Calculated properties

## orthorhombic Na<sub>2</sub>S<sub>5</sub> (disodium pentasulfide) in #32
DFT (r2SCAN) results
formation energy per atom: -0.61 eV atom⁻¹
measured: Na2S5 (Pnma): formation enthalpy -410 kJ/mol (powder, 298.15 K, experimental value quoted from the National Bureau of Standards tables)

## tetragonal Hf<sub>2</sub>NiZnN in #129
DFT (r2SCAN) results
electric field gradient V<sub>zz</sub> at Ni: -4.35 ×10²¹ V/m²
asymmetry parameter η of the Ni EFG tensor: 0.00
unsigned quadrupole coupling constant (QCC) of Ni: 17.0 MHz
Ni NQR frequency ν<sub>NQR</sub> (highest line): 8.52 MHz
electric field gradient V<sub>zz</sub> at Zn: -5.27 ×10²¹ V/m²
asymmetry parameter η of the Zn EFG tensor: 0.00

## cubic K<sub>4</sub>Mg<sub>3</sub>MnF<sub>12</sub> in #229
r²SCAN+U results
unsigned quadrupole coupling constant (QCC) of Mg: 3.64 MHz
Mg NQR frequency ν<sub>NQR</sub> (highest line): 1.09 MHz
electric field gradient V<sub>zz</sub> at Mn: 0.00 ×10²¹ V/m²

## monoclinic GaSi<sub>3</sub>C<sub>3</sub>N in #6
hybrid DFT (HSE06) results
calculated minimum direct energy gap: 4.21 eV
calculated band gap with SOC: 3.60 eV

## orthorhombic V<sub>3</sub>O<sub>2</sub>F<sub>5</sub> in #71
r²SCAN+U results
total magnetic moment per atom: 0.00 μB per atom

## orthorhombic ThH2S in Pmmn, orthorhombic
hybrid DFT (HSE06) results
calculated minimum direct energy gap: 2.64 eV
calculated band gap with SOC: 2.58 eV
calculated lowest direct energy gap with spin–orbit effects: 2.58 eV

## CaZrSe3 in Pnma
r²SCAN+rVV10 results
unsigned quadrupole coupling constant (QCC) of Zr: 15.0 MHz
Zr NQR frequency ν<sub>NQR</sub> (highest line): 4.03 MHz

## monoclinic Sr<sub>3</sub>Zn<sub>3</sub>In in #12
DFT (r2SCAN) results
resistivity × MFP, worst axis: 53.8 ×10⁻¹⁶ Ω m²
transport spin polarization P<sub>t</sub>: 5 %